Simulation summary

| formula | symmetry | theory | average volume per atom [Å³/atom] | experimental value |
|---|---|---|---|---|
| ordered Ba0.5Ca0.5ZnGe | P-3m1, trigonal | PET-OMat-S (machine-learned potential) | 25 | - |
| SnTaNbS5O | Cm | SevenNet-0 (machine-learned potential) | 23 | - |
| TiSiO4 | F-43m, cubic | HSE06 hybrid DFT | 20 | - |
| B2 TiRu | Pm-3m, cubic | DFT (PBEsol) | 14 | volume = 14.42 Å³/atom (diffraction) |